Calculated properties

NiIrCu12 [#2] was studied in HSE, where its formation energy equals 0.05 eV/atom.
BaCaF2 [#166] was studied in HSE (remark: doubtful: it includes the strain energy of another functional's geometry), where its formation energy equals -3.01 eV/atom.
Sr3NBi [#194] was studied in r²SCAN, where its formation energy equals -1.06 eV/atom.
A sheet of GaAlSeS [#156] (1L) was studied in rVV10, where its formation energy equals -0.72 eV/atom.
Within r²SCAN, Sc2Pt5Ge [#55] is found to have a formation energy of -1.00 eV/atom.
ZrTi2Pt4Si4 [#44] was studied in GGA-PBEsol, where its formation energy equals -0.94 eV/atom.
Experimentally, ZrTe2 (P-3m1) has a formation enthalpy of -294.1 kJ/mol (powder, 298.15 K, fluorine combustion calorimetry). ZrTe2 [#12] was studied in DFT-LDA, where its formation energy equals -0.91 eV/atom.
Within TM, C40 TaGe2 (remark: doubtful: it includes the strain energy of another functional's geometry) is found to have a formation energy of -0.41 eV/atom.
IrRhZnAl [#215] was studied in GGA-PBEsol, where its formation energy equals -0.68 eV/atom.
Ru3Ni [#187] was studied in GGA-PBEsol, where its formation energy equals 0.07 eV/atom.
Sc2ZrCoCu2Al3 [#38] was studied in r²SCAN, where its formation energy equals -0.49 eV/atom.
In the lab, TiO2 (Pbca) shows a formation enthalpy of -941.8 kJ/mol, or -3.254 eV/atom (brookite, 298 K). Within optB88-vdW, brookite TiO2 [#61] (remark: doubtful: it includes the strain energy of another functional's geometry) is found to have a formation energy of -3.35 eV/atom.
Zr4SnC2Sb [P-6m2] was studied in r2SCAN+SOC, where its formation energy equals -0.92 eV/atom.
Within HSE, V5Cr3 [#123] (remark: doubtful: it includes the strain energy of another functional's geometry) is found to have a formation energy of 0.30 eV/atom.
Within OFR2, Heusler ScPd2Pb is found to have a formation energy of -0.67 eV/atom.
Mn3VCr3Ru [#47] was studied in r²SCAN (remark: doubtful), where its formation energy equals -0.11 eV/atom.